DFT results

## AuCaSb (space group No. 186), (10-10) surface, d_slab = 8.1 Å
r2SCAN meta-GGA results
IP: 4.32 eV

## H2PdZr2, (100) film, approximately 8 Å thick, with Br on the outermost H sites
GGA-PBEsol results
work function Φ: 3.76 eV

## Ba3CuPd3 (space group No. 12)
MACE-MPA-0 (machine-learned potential) results
min. optical phonon freq. at Γ (imag. as negative): 32.84 1/cm

## InPd2Zn (space group No. 225)
HSE06 hybrid DFT results
theoretical band gap: 0.00 eV

## CaO4Sr (space group No. 12), (010) surface, d_slab = 9.5 Å
r2SCAN+D4 results
IP: 3.90 eV

## Y2PTe (space group R-3m), neutral P vacancy, 28-atom cell, from the pure elements
r2SCAN meta-GGA results
formation enthalpy: 4.63 eV

## CdPbRb2 (space group No. 63)
r2SCAN meta-GGA results
a-axis lattice constant: 11.48 Å
lattice constant b: 8.874 Å
lattice constant c: 6.765 Å

## In3TiZr4 (space group No. 139), (100) surface, d_slab = 4.3 Å
HSE03 results
remark: doubtful: it includes the strain energy of another functional's geometry
γ_surf: 1.44 J/m²

## Ge3SSe4Sn2 (space group No. 8), thallium substitutional on tin (next to 6 Se), site fraction 1/6
PET-OMAD-S (machine-learned potential) results
substitution energy: 0.07 eV

## SbSc2 (space group No. 129)
PET-OMat-S (machine-learned potential) results
ΔHf: -0.77 eV atom⁻¹

## AgBa6N (space group No. 148), neutral vacancy on the nitrogen sublattice, 32-site supercell
HISS results
average DOS within approximately ±0.4 eV of the Fermi level: 0.908 states/eV per atom

## CeClTe, (001) film, slab thickness of about 8 Å
r2SCAN meta-GGA results
work function Φ: 5.32 eV

## MoSi2-type AlAu2, (101) surface, d_slab = 6.2 Å
HISS results
remark: doubtful: it includes the strain energy of another functional's geometry
γ_surf: 1.29 J/m²

## La6TiNbBi10 (space group P-31m)
r2SCAN meta-GGA results
ρ_calc: 9.412 g cm⁻³
mean nearest-neighbour distance: 3.132 Å
a-axis lattice constant: 9.835 Å
lattice constant c: 6.453 Å
mean interatomic distance between titanium and its 8 nearest neighbouring atoms: 3.025 Å
mean interatomic distance between niobium and its 8 nearest neighbouring atoms: 3.033 Å

## Co3Nb2Ru (space group No. 194), palladium substitutional on ruthenium, site fraction 1/6
r2SCAN+rVV10 results
average DOS within approximately ±0.4 eV of the Fermi level: 1.096 states/eV per atom
spin polarisation of the electronic states near the Fermi level: -9.55 %
net μ_spin per cell: 28.94 μB
highest spin moment of any atom: 1.766 μB

## AgInS3Ti, (010) film, about 8 Å thick, orientation given in the ordered crystal's axes, with lithium in place of the outermost indium
GGA-PBEsol results
mean nearest-neighbour distance: 2.367 Å
out-of-plane distance between the outermost atoms: 4.153 Å
nearest-neighbor distance between a substituted site and the rest of the film: 2.330 Å

## zinc-blende boron nitride
TASK results
onset of the high-absorption region (α ≥ 10/μm): 10.36 eV
reflectivity R(λ = 589 nm): 11.45 %
index of refraction at 589 nm: 2.023
absorption index k at 589 nm: 0.000
index of refraction at 193 nm: 2.203
absorption index k at 193 nm: 0.000
experimental value: refractive index 2.12 (cubic)

## FeMn2O9Sr3 (space group No. 156), neutral vacancy on the strontium sublattice (site 2 of 3), 45-site supercell
HISS results
net μ_spin per cell: 10 μB
highest spin moment of any atom: 3.259 μB

## As3Fe2Ge5P5Si3 (space group No. 1)
r2SCAN meta-GGA results
mean interatomic distance between germanium and its 4 nearest neighbouring atoms: 2.379 Å

## BeS5Zn4 (space group No. 160)
GGA-PBEsol results
bulk modulus: 82 GPa

## Au2GaMg (space group No. 194), (10-10) surface, d_slab = 3.8 Å
vdW-DF-cx results
remark: doubtful
average DOS within approximately ±0.2 eV of the Fermi level: 0.328 states/eV per atom

## Cr2Ga4Sc (space group No. 139), (101) surface, d_slab = 7.8 Å
r2SCAN meta-GGA results
remark: doubtful: the cells may be in different spin or electronic states, so their differences needn't come from the stated change
net magnetization: 0.01 μ_B/atom

## Sc2IrNi2Pt (space group C2/m)
PET-OMat-S (machine-learned potential) results
atomic volume: 15.4 Å³ per atom

## O6UV2 (space group No. 162), niobium substitutional on vanadium, 25% Nb doping
r2SCAN meta-GGA results
remark: doubtful
average DOS within approximately ±0.4 eV of the Fermi level: 0.265 states/eV per atom
spin polarisation of the electronic states near the Fermi level: 99.18 %

## Cl12CsI2Rb (space group No. 166)
GGA-PBEsol results
remark: doubtful
electron effective mass: 0.61 m_0

## Ir2RhCo4Ni (space group P4/mmm), neutral Co-on-Ni antisite, 32-atom cell
r2SCAN meta-GGA results
average outward relaxation of the first-neighbor shell around the defect: -0.002 Å
largest displacement magnitude among host-lattice atoms: 0.010 Å

## AlB2-type zirconium diboride, sulfur substitutional on boron, site fraction 1/16
PET-MAD-S 1.6 (machine-learned potential) results
substitution energy: 2.43 eV

## NpPt (space group Cmcm)
r2SCAN meta-GGA results
mean Fermi speed: 3.506 10⁵ m/s

## Ga3Mn (space group No. 136), (100) surface, d_slab = 15.4 Å
GGA-PBEsol results
γ_surf: 1.67 J/m²

## η-Ni3Ti (space group No. 194)
MEAM (force field) results
atomic volume: 12.0 Å³ per atom
experimental value: volume 11.67 Å³/atom (diffraction)

## NiPtSb4 (space group No. 10), neutral platinum on the antimony site (next to 2 Ni, 1 Pt and 1 Sb), 24-site supercell
BLYP results
average DOS within approximately ±0.4 eV of the Fermi level: 0.399 states/eV per atom

## CaCsIO6Sr (space group No. 146)
GGA-PBEsol results
static dielectric constant κ: 9.4